Computed values

compound; space group; system; functional; remark; result; expt.
rhombohedral Bi; R-3m; (0001) surface, 3.9 Å film; LDA; doubtful: it includes the strain energy of another functional's geometry; γ_surf 0.29 J m⁻²; Bi (phase not stated): mean surface energy = 0.55 J/m² (523 K, approximate value)
HfZr7N8; C2/m, #12; niobium replacing zirconium (site 2 of 4), 1 in 14; r2SCAN; -; average DOS within approximately ±0.4 eV of the Fermi level 0.326 states/eV per atom; -
GaAlO3; P-1, #2; indium replacing aluminum, 1 in 6; PBE0@PBE; -; "theoretical widest band gap in the vicinity of the Fermi level 5.427 eV; theoretical energy gap between occupied and unoccupied states 5.427 eV"; GaAlO3 (alloy, R-3c): band gap = 6.45 eV (film, XPS energy-loss onset)
La2TiMoN4; P-6m2; -; AM05; -; average DOS within approximately ±0.4 eV of the Fermi level 0.248 states/eV per atom; -
Cd2PI; P3m1, #156; (11-20) face, 4.3 Å film; PBEsol; -; E_vac − E_CBM 3.43 eV; -
Ti3MoN2; Imm2, #44; -; r2SCAN; -; "lattice parameter a 4.167 angstrom; unit-cell parameter b 4.178 angstrom; c-axis length 8.596 angstrom; calculated density 5.937 g/cm^3; mean nearest-neighbor separation 2.026 angstrom; smallest interatomic separation 1.982 angstrom"; -
OsRuAl4; C2/m; (110) surface, 11.8 Å film; PBE; doubtful: it includes the strain energy of another functional's geometry; γ_surf 2.29 J m⁻²; -
V2HfTa2C5; Immm, #71; (010) face, 4.4 Å film; PBEsol; -; average DOS within approximately ±0.2 eV of the Fermi level 0.369 states/eV per atom; -
rocksalt TaC; Fm-3m, #225; (110) face, 11.0 Å film; r2SCAN; -; E_vac − EF 4.00 eV; TaC (Fm-3m): work function = 3.7 eV (approximate, in vacuum)
Ti2Cl3I3; Pm, #6; -; HSEsol; -; total magnetic moment per atom 0.00 μB per atom; -
SnSiO4; P-421m, #113; -; HSE06@PBE; -; "theoretical widest band gap in the vicinity of the Fermi level 3.590 eV; theoretical energy gap between occupied and unoccupied states 3.590 eV"; -
TiW6; C2/m, #12; (110) face, 8.6 Å film; LDA; -; E_vac − EF 4.37 eV; -
gamma-LiAlO2; -; (001) face, 4.7 Å film; HSE06; -; theoretical E_gap 5.03 eV; -
TiGeO4; P21/c, #14; -; LDA; doubtful: it includes the strain energy of another functional's geometry; formation energy from the elements -2.67 eV per atom; -
ScBi2FeO6; R3; -; AM05+U; not the ground state; theoretical E_gap 2.21 eV; -
rhombohedral Bi2Te3; -; -; r²SCAN+D3(BJ); -; hole effective mass (harmonic mean over directions) 0.160 mₑ; hole mass = 0.21 m_e (300 K)
InGa; Pm-3m, #221; (110) face, 10.0 Å film; LDA; -; E_vac − EF 4.09 eV; -
wurtzite CdS; -; gallium replacing cadmium, 1 in 18; PBEsol; -; ΔE_sub 0.67 eV; -
Hf4CN2; I4/mmm, #139; (100) face, 6.7 Å film; LDA; -; γ_surf 1.98 J m⁻²; -
Mg6Zn5In; Imm2, #44; -; r2SCAN; doubtful: the cell and its end members may not have kept one structure; E_mix (ref. MgIn and MgZn, both P-6m2) -12.07 meV atom⁻¹; -
InAlPAs; R3m, #160; (11-20) face, 4.1 Å film; HSE06; -; theoretical E_gap 2.55 eV; -
MnVO4; Cmmm, #65; (100) face, 12.6 Å film; rev-vdW-DF2; -; E_vac − EF 6.52 eV; -
LaScTaNbO8; I-4, #82; -; MACE-MPA-0 (machine-learned potential); -; "C11 202.1 GPa; C12 135.7 GPa; C13 83.18 GPa; C33 164.7 GPa; C44 14.55 GPa; highest zone-center phonon frequency of the computed cell 774.6 cm^-1"; -
Gd2O3; R-3c, #167; (0001) face, 10.1 Å film; PET-OMat-S (machine-learned potential); -; γ_surf 1.13 J m⁻²; -